Calculated properties

- Al2S3(0001) (R-3c, no. 167), 5.4 Å thin film: WC ionisation energy 6.2 eV
- Ga7As3PSb3 (P1): HSEsol (remark: doubtful: it includes the strain energy of another functional's geometry) energy of mixing ΔE_mix (reference states: Ga7As4Sb3 and Ga7P4Sb3, both in space group R3) -1.517 meV atom⁻¹
- YScTa2O8 (P2, no. 3), neutral missing tantalum atom (V_Ta) (site 1 of 2), calculated in a cell of 24 atoms: r2SCAN net spin magnetic moment per cell 5 Bohr magnetons
- WPCl, sheet: PBEsol a-axis length 3.113 Å, distance between the outermost atomic planes 3.351 Å
- NiCoS2(10-10) (P-3m1, no. 164), 5.8 Å thin film: PBEsol density of electronic states g(E) within roughly 0.2 eV on either side of the Fermi level 0.891 states/eV per atom
- RuNi3 (Pmmn): PBE (remark: doubtful: it includes the strain energy of another functional's geometry) formation energy per atom 0.1 eV per atom
- Si2CGe(010) (Cm, no. 8), 5.2 Å thin film: LDA (remark: doubtful: it includes the strain energy of another functional's geometry) E_surf 1.5 J m-2
- BiSbSe3 (R3m, no. 160): revPBE+D3(BJ) (remark: doubtful: it includes the strain energy of another functional's geometry) formation energy per atom -0.3 eV per atom
- Ge3Si (R-3m, no. 166), neutral missing germanium atom (V_Ge) (site 2 of 3), +1% biaxial strain in the (0001) plane (cubic {111}), 32-atom supercell, Ge-rich conditions: PET-OMat-S (machine-learned potential) E_f 2.5 eV
- Al4PAs2Sb (P3m1, no. 156): PET-MAD-S 1.6 (machine-learned potential) C44 31.09 GPa, VRH Poisson's ratio 0.266, Vickers hardness (empirical model) 5.528 GPa, isotropic aggregate VP 5.668 km/s, shear sound speed (polycrystalline) 3.202 km/s, θD^el 368.3 K
- Al3PSb2(100) (Imm2, no. 44), 4.2 Å thin film: PBEsol ionisation energy 5.4 eV
- Ga3AlN4 (P3m1): HSE06@PBE computed direct band gap 3.662 eV; vs observed: Ga3AlN4 (alloy, P63mc): band gap = 3.95 eV (film, 106 nm, 300 K, spectroscopic ellipsometry)
- BaSeS (Cc, no. 9), bromine substitutional on sulfur (Br_S), on 1 of 8 sublattice sites: MACE-MPA-0 (machine-learned potential) substitutional energy -0.9 eV
- YScInN3 (P2/m, no. 10): LDA (remark: doubtful: it includes the strain energy of another functional's geometry) formation energy per atom -1.4 eV per atom
- WCu5 (P6322, no. 182), niobium substitutional on tungsten (Nb_W), 25% Nb-doped: revPBE density of electronic states g(E) within roughly 0.4 eV on either side of the Fermi level 0.626 states/eV per atom
- SnSi3Ge4 (Amm2, no. 38): PBE formation energy per atom 0.1 eV per atom
- K6Si2O7 (P21/c, no. 14), neutral missing oxygen atom (V_O) (site 4 of 4), 30-atom cell, μi = μi(pure element): PBEsol (remark: doubtful: it includes the strain energy of another functional's geometry) E_f 5.9 eV
- MgGa2O4 (R3m, no. 160), neutral missing oxygen atom (V_O) (site 2 of 4), calculated in a cell of 28 atoms: HSE06@PBE computed largest energy gap near the Fermi level 2.215 eV, computed HOMO-LUMO gap 2.215 eV
- NbSi2C3 (I-4m2, no. 119), neutral missing carbon atom (V_C) (next to 2 Nb and 2 Si), calculated in a cell of 30 atoms: PBEsol (remark: doubtful) density of electronic states g(E) within roughly 0.4 eV on either side of the Fermi level 0.302 states/eV per atom
- Be5O4S (R3m), Se substituting for S, 1 in 4: vdW-DF2 (remark: doubtful: it includes the strain energy of another functional's geometry) substitutional energy 2.6 eV
- wurtzite InP (P63mc, no. 186): PBE volume per atom 26 Å³ per atom; vs observed: InP (F-43m): volume = 25.41 Å³/atom (diffraction)
- WMo2TaN4 (P-6m2, no. 187), neutral tungsten-on-molybdenum antisite defect (W_Mo), calculated in a cell of 32 atoms: r²SCAN+SOC density of electronic states g(E) within roughly 0.4 eV on either side of the Fermi level 0.312 states/eV per atom
- Ti2GeSi3 (C2, no. 5), arsenic substitutional on silicon (As_Si) (next to 5 Si and 5 Ti), 16.7% As-doped: PBE a-axis length 4.897 Å, lattice constant b 8.420 Å, c-axis lattice parameter 4.985 Å, ⟨d⟩ from the doped site to its 10 NNs 2.752 Å, change in average atomic volume 1.507 %
- CdSnCl4 (C2/m): LDA computed Eg 2.7 eV